Simulation summary

r²SCAN shifted to the HSE06 gap gives SnP4O11 (Cmce, orthorhombic) a refractive index at 589 nm (along a) of 1.61, a refractive index at 589 nm (along b) of 1.64 and a refractive index at 589 nm (along c) of 1.62.
r2SCAN gives Au4InSn3 (P2/c) a states at the Fermi level of 0.41 per eV per atom.
r2SCAN predicts that BaMgIn2Ge (Imm2, orthorhombic) has an absorption of a small sphere in water (400 to 700 nm) of 13 μm²/μm³ and an absorption of a small sphere in water (700 to 1350 nm) of 5.3 μm²/μm³.
r2SCAN gives GdY3Au4 (Pm, monoclinic) a volume of 24.0 Å³ per atom.
r2SCAN gives Cu5ZnAl2 (P4/mmm, tetragonal) a plasma frequency of 8.49 eV, a rms Fermi velocity of 12.4 ×10⁵ m/s, a resistivity times mean free path of 8.58 ×10⁻¹⁶ Ω m², a lowest plasma frequency of 8.10 eV, a highest plasma frequency of 8.67 eV and a resistivity times mean free path along best axis of 8.20 ×10⁻¹⁶ Ω m².
r²SCAN+U gives Ni2(O3)(SO4) (Pmn21) an elastic constant (C11) of 208 GPa, an elastic constant (C12) of 70.7 GPa, an elastic constant (C13) of 59.3 GPa, an elastic constant (C22) of 123 GPa, an elastic constant (C23) of 65.7 GPa and an elastic constant (C33) of 153 GPa.
r²SCAN+U predicts that Ca3ZnMnO6 (R-3c, rhombohedral) has a largest spin moment within a sphere of 2.58 μB, a mean spin splitting in the top 1 eV of filled states of 0.015 eV, a mean spin splitting in the bottom 1 eV of empty states of 0.005 eV and a best other order less best altermagnet of 1.5 meV per magnetic atom. Experiment gives it an ordered moment of 2.43 μB (for Mn, neutron powder diffraction).
r2SCAN gives La2AuAl7 (P4mm, tetragonal) a resistivity times mean free path along worst axis of 50.0 ×10⁻¹⁶ Ω m².
r2SCAN predicts that Pa(BH4)3 (Fm-3c, cubic) has an electron effective mass of 1.40 electron masses.
r2SCAN predicts that Cu2MgSi4O12 (P-1, triclinic) has an electron effective mass of 4.90 electron masses.
r2SCAN predicts that Ba2Ca2OSe2F2 (I4/mmm, tetragonal) has a nearest neighbours (Ca–O) of 2.28 Å, a nearest neighbours (Ba–F) of 2.67 Å and a nearest neighbours (Ca–Se) of 3.02 Å.
r2SCAN predicts that RbCr2PaO8 (C2/m, monoclinic) has an electron effective mass of 2.50 electron masses.
r²SCAN+U gives KNp3O9 (P1, triclinic) an electrons per atom (filled shells, K 3p) of 6.0, a band centre from the valence band top (filled shells, K 3p) of -13.12 eV, an electrons per atom (filled shells, Np 6d) of 1.6, a band centre from the valence band top (filled shells, Np 6d) of -3.91 eV, an electrons per atom (filled shells, Np 5f) of 3.6 and a band centre from the valence band top (filled shells, Np 5f) of -2.06 eV.
r²SCAN shifted to the HSE06 gap predicts that Ba2OF2 (P4_2/mcm, tetragonal) has an onset of direct absorption at 1 per μm of 3.70 eV, a calculated onset above band gap of 0.09 eV, an onset of direct absorption at 10 per μm of 4.34 eV, a direct absorption at 589 nm of 0.00 per μm and an efficiency of an ideal solar cell 0.5 μm thick by direct absorption of 0.5 %.
r2SCAN gives KBaNpO4 (I4mm, tetragonal) a formation energy of -3.01 eV per atom.
r2SCAN predicts that Y2MnO2Se2 (P-4m2) has a hole mass (in the ab plane) of 0.89 m_e.
r²SCAN+rVV10 predicts that Ba6AsSe2Br3 (C2/m, monoclinic) has a formation energy of -2.09 eV per atom.
r2SCAN gives BaMg3Zn2 (C2/m, monoclinic) a mean Bader basin volume (Ba) of 31.7 Å³, a mean Bader basin volume (Mg) of 12.2 Å³ and a mean Bader basin volume (Zn) of 43.0 Å³.
r2SCAN gives BaPa4O10 (I4/mmm, tetragonal) a reflectance (450 nm) of 14 %, a reflectance (550 nm) of 10 %, a reflectance (633 nm) of 10 % and a reflectance (650 nm) of 10 %.
r2SCAN predicts that ZrRu2IrB (P4/mmm, tetragonal) has an absorption of a small sphere in water (400 to 700 nm) of 5.0 μm²/μm³ and an absorption of a small sphere in water (700 to 1350 nm) of 4.9 μm²/μm³.
r2SCAN gives Mn3Pd12Zn (P4/mmm, tetragonal) a volume of 14.8 Å³ per atom.
r²SCAN+rVV10 gives K3LaEr2Se6 (C2/m) (remark: 4f levels left out) a calculated band gap of 2.39 eV.
r²SCAN+U gives Cu2MnPaO6 (P1, triclinic) an electron effective mass of 10.00 electron masses.
r2SCAN gives SrPd4Ge (C2/m, monoclinic) an absorption of a small sphere in water (400 to 700 nm) of 22 μm²/μm³ and an absorption of a small sphere in water (700 to 1350 nm) of 5.9 μm²/μm³.